Simulation summary

With TM, we obtain for ZrNiAl-type LaPdSn (+4.5% uniaxial strain along [11-20]) a computed band gap E_g of 0.00 eV.

With hybrid DFT (HSE06), we obtain for PbSnSSe (#10) (-0.8% biaxial strain in the (010) plane) a computed band gap E_g of 0.00 eV.

Calculations on Sc2GaAlN4 (#12) (at 4 GPa) with DD-r2SCANH yield a computed band gap E_g of 2.33 eV.

Calculations on Au3VSSe3 (#160) with hybrid DFT (HSE06) yield a computed band gap E_g of 1.29 eV.

With hybrid DFT (HSE06), we obtain for Y2Si3Al3 (#47) a computed band gap E_g of 0.00 eV.

With WC, we obtain for BaPt5 (#191) a computed band gap E_g of 0.00 eV.

With hybrid DFT (HSE06), we obtain for Sc2AlN3 (#71) (+1.2% uniaxial strain along [010]) a computed band gap E_g of 1.59 eV.

Calculations on Zr3Nb3Ir2 (#155) (on the lattice of Ti3Nb3Ir2) with HSEsol+SOC yield a computed band gap E_g of 0.00 eV.

With hybrid DFT (HSE06), we obtain for Cd5Se3Te2 (#160) (+1.5% uniaxial strain along [0001], other dimensions held) a computed band gap E_g of 0.92 eV. When CdSe0.6Te0.4 (hexagonal, P63mc) is measured, the band gap is 1.55 eV (film, optical absorption).

Calculations on Zn2SnPbSb4 (#82) with hybrid DFT (HSE06) yield a computed band gap E_g of 0.00 eV.

With GW (G0W0 from HSE06), we obtain for ZnAlAsSe (R3m) a computed band gap E_g of 2.90 eV.

Calculations on Ba3GeSn2O9 (#164) with HSE03 yield a computed band gap E_g of 1.85 eV.

With hybrid DFT (HSE06), we obtain for MgSn3O4 (Cmcm) a computed band gap E_g of 0.00 eV.

With hybrid DFT (HSE06), we obtain for RbInBr3 (Imm2) a computed band gap E_g of 3.58 eV.

Calculations on MgHg3SSe2Te (#8) (+2.4% biaxial strain in the (100) plane, other dimensions held) with PBEsol0 yield a computed band gap E_g of 1.11 eV.

Calculations on TiMoSTe3 (Cm) with r2SCAN+SOC yield a computed band gap E_g of 0.00 eV.

Calculations on Ir2Cu (#139) with DFT (PBEsol) yield a computed band gap E_g of 0.00 eV.

Calculations on titanium digermanide (#139) with PBEsol+DMFT yield a computed band gap E_g of 0.00 eV. As measured, TiGe2 (Fddd) has a band gap of 0 eV (metallic, no gap).

With DFT (PBEsol), we obtain for Fe3Ni4Ga (#123) a computed band gap E_g of 0.00 eV.

With HISS, we obtain for Mg4MnSe2Te3 (Imm2) (on the lattice of Cd4MnSe2Te3) a computed band gap E_g of 2.70 eV.

Calculations on Lu2RuAgC (#123) (on the lattice of La2RuAgC) with hybrid DFT (HSE06) yield a computed band gap E_g of 0.00 eV.

With DFT-LDA, we obtain for ScTl2InCl6 (R3) (+3% uniaxial strain along [1-100], other dimensions held) a computed band gap E_g of 2.69 eV.

With HSE12s, we obtain for Sc3GaN4 (#65) a computed band gap E_g of 1.77 eV.

Calculations on ScAgTe2 (P3m1) with TPSSh yield a computed band gap E_g of 1.12 eV.